First-principles data

Crystal & Symmetry & Case & Theory & Remark & Result & lab value \\
\hline
manganese monoarsenide & Pnma & (100) surface plane, t$_{film}$ = 5.4 Å & PBE & - & DOS within ~0.2 eV of E$_{F}$ 0.663 states/eV per atom; spin polarization around the Fermi energy -5.59 %; maximum site-projected spin moment 3.326 μB & - \\
wurtzite aluminium phosphide & - & (10$\bar{1}$0) surface plane, t$_{film}$ = 16.7 Å & HSE06@PBE & - & ionization energy 6.16 eV & - \\
1T-hafnium(IV) selenide & - & two-dimensional crystal, 4 ML & LDA & - & ionization energy 5.67 eV & - \\
Au3 Na2 & Immm & (100) surface plane, t$_{film}$ = 9.5 Å & PBE+D3(BJ) & - & vacuum work function 3.96 eV & - \\
Al6 As1 P3 Sb2 & C2 & (100) surface plane, t$_{film}$ = 18.4 Å & HSE06@PBE & - & EA 4.20 eV & - \\
zinc-blende gallium(III) arsenide & - & (110) surface plane, t$_{film}$ = 8.1 Å & LDA & - & surface energy σ 0.80 J/m^2 & surface energy 0.87 J/m² ((110) face, fracture energy, fracture experiments) \\
Ge1 Si3 Zr2 & C2 & (100) surface plane, t$_{film}$ = 6.7 Å & PBE & - & vacuum work function 3.97 eV & - \\
Mo2 S5 Ta2 Te3 & Cm & P dopant on a S site (P$_\text{S}$) (site 3 of 5), substitution level 1/10 & vdW-DF-C09 & doubtful: it includes the strain energy of another functional's geometry & energy of substitution 2.26 eV & - \\
N6 Ti5 Zr1 & C2/m & (100) surface plane, t$_{film}$ = 19.2 Å & LDA & doubtful: it includes the strain energy of another functional's geometry & surface energy σ 2.05 J/m^2 & - \\
Cd2 Te3 Zn1 & I$\bar{4}$m2 & (100) surface plane, t$_{film}$ = 9.0 Å & revPBE+D3(BJ) & - & EA 3.27 eV & - \\
Co1 Hg1 O4 Pd2 & C2/m & (100) surface plane, t$_{film}$ = 11.8 Å & PET-OMAD-S (machine-learned potential) & - & surface energy σ 1.58 J/m^2 & - \\
B1 lanthanum monoselenide & - & - & r2SCAN & - & unit-cell parameter a 6.103 angstrom; D$_{calc}$ 6.367 g/cm³; nearest-neighbor distance averaged over all atoms 3.051 angstrom; shortest interatomic contact 3.051 angstrom & a = 6.066 Å (NaCl type) \\
lanthanum lutetium oxide & - & (11$\bar{2}$0)-oriented slab, about 8 Å thick, orientation given in the ordered crystal's axes, with aluminum in place of the outermost lanthanum & SCAN & - & ionization energy 7.05 eV & - \\
CsCl-type VMn & - & (110) surface plane, t$_{film}$ = 8.0 Å & revPBE & doubtful & vacuum work function 4.66 eV & - \\
corundum-type indium sesquioxide & R$\bar{3}$c & - & CHGNet 0.3.0 (machine-learned potential) & - & atomic volume 13.3 A^3/atom & volume 12.61 Å³/atom (diffraction) \\
tetragonal rutile stannic oxide & - & neutral vacant O site (Va$_\text{O}$), 24 atoms/cell & PBEsol & - & average outward movement of the atoms coordinating the defect site -0.061 angstrom; maximum host-atom displacement 0.077 angstrom & - \\